First-principles data

W2TiS2Se4 (P3m1), -3.6% uniaxial strain along [11-20], other dimensions held / mTASK / density of states within about 0.2 eV of the Fermi energy 0.159 states/eV per atom
IrCoNiSi6 (Imm2, no. 44) / r2SCAN meta-GGA / density of states within about 0.2 eV of the Fermi energy 0.235 states/eV per atom
Na2UO4 (Pbam) / r2SCAN meta-GGA / V/N 13.8 Å³ per atom [measured: Na2UO4 (Pccn): volume = 14.49 Å³/atom (diffraction)]
Au6CuAl2 (C2/m, no. 12), biaxially strained by +1.2% in the (001) plane / r2SCAN meta-GGA / lattice parameter a 10.35 angstrom / b lattice parameter 4.778 angstrom / ρ 14.53 g/cm3 / mean nearest-neighbour distance 2.615 angstrom / shortest Al–neighbor distance in the first coordination shell 2.568 angstrom / longest Al–X distance (X = first-shell neighbor) 3.232 angstrom
titanium(IV) nitride (Pnma, no. 62) / DFT-LDA (remark: doubtful: the gap is so narrow that the bands may be crossed or inverted) / calculated energy gap 0.03 eV [measured: Ti3N4 (phase not stated): optical gap = 0.93 eV]
CrMnSb2O8 (Cmmm, no. 65) / DFT-LDA / density of states within about 0.4 eV of the Fermi energy 0.255 states/eV per atom / spin polarization near the Fermi level 51.52 % / maximum spin magnetic moment on a single atom 3.330 μB
copper(II) chloride, 2D form, +2.4% in-plane uniaxial strain perpendicular to the shortest lattice vector / DFT-LDA / magnetic moment 0.00 μ_B/atom
WMo4Ni (P3m1, no. 156) / r2SCAN meta-GGA / density of states within about 0.2 eV of the Fermi energy 0.937 states/eV per atom
HfZr3Pt4Pd8 (I4/mmm, no. 139) / GAM / V/N 16.7 Å³ per atom
Sr2Sb3AsP2 (P1) / HSE06 hybrid DFT (remark: doubtful: the result may have an error that comes from the set-up or the analysis) / average first-shell bond length around the Sr site 3.604 angstrom
MnFePt2Ni4 (Pmm2) / r2SCAN-L / density of states within about 0.2 eV of the Fermi energy 0.606 states/eV per atom / spin polarization near the Fermi level -42.47 % / maximum spin magnetic moment on a single atom 3.634 μB
V2W7 (P-3m1, no. 164) / BLYP (remark: doubtful: it includes the strain energy of another functional's geometry) / enthalpy of formation -0.06 eV per atom
La2Ni4ZnTl3 (P-4m2) / SCAN / density of states within about 0.2 eV of the Fermi energy 0.820 states/eV per atom
CaCu2O3 (Pmmn, no. 59), biaxially strained by -1% in the (001) plane / MACE-MPA-0 (machine-learned potential) / strain energy Es 1.358 meV/atom / direction-averaged in-plane stress σip (positive for tension) -1.694 GPa
Pb2HgTe3 (Immm, no. 71) / SCAN / density of states within about 0.2 eV of the Fermi energy 0.314 states/eV per atom
Mo8Co (I4/mmm, no. 139) / r2SCAN meta-GGA / elastic constant C13 174.5 GPa / elastic constant C33 441.5 GPa / elastic constant C44 107.8 GPa / maximum spin magnetic moment on a single atom 1.986 μB / Hill-averaged Poisson ratio 0.312 / aggregate compressional wave velocity VP 6.366 km s⁻¹
MgIn2Se2Te2 (C2, no. 5) / OFR2 (remark: doubtful) / hole effective mass (harmonic mean over directions) 0.325 mₑ
In4Ga2P5As (P3m1), +4.5% uniaxial strain along [1-100] / PET-MAD-S 1.6 (machine-learned potential) / strain energy Es 13.15 meV/atom / uniaxial tensile stress (negative in compression) 3.944 GPa
Hg3Cd2Te5 (R-3m, no. 166) / PET-OMat-S (machine-learned potential) / enthalpy of formation -0.11 eV per atom
SrVF6 (Fm-3m) / r2SCAN meta-GGA / enthalpy of formation -3.54 eV per atom
Ge4Si5C3 (P3m1, no. 156), biaxially strained by +1.6% in the (0001) plane / DFT-LDA / density of states within about 0.4 eV of the Fermi energy 0.116 states/eV per atom
Hf2SnSe4Te2 (C2/m) / r2SCAN-L / density of states within about 0.2 eV of the Fermi energy 0.197 states/eV per atom
Sr3Ta2TiO9 (P-3m1), -2.4% uniaxial strain along [11-20] / DFT (PBEsol) / density of states within about 0.4 eV of the Fermi energy 0.217 states/eV per atom / strain energy Es 5.356 meV/atom / uniaxial tensile stress (negative in compression) -5.489 GPa
BaZn2Bi2 (I4/mmm, no. 139), uniaxial strain ε = +1% along [110] / BEEF-vdW (remark: doubtful: the k-mesh, or the interpolation on it, may be too coarse) / strain energy Es 0.183 meV/atom / uniaxial tensile stress (negative in compression) 0.149 GPa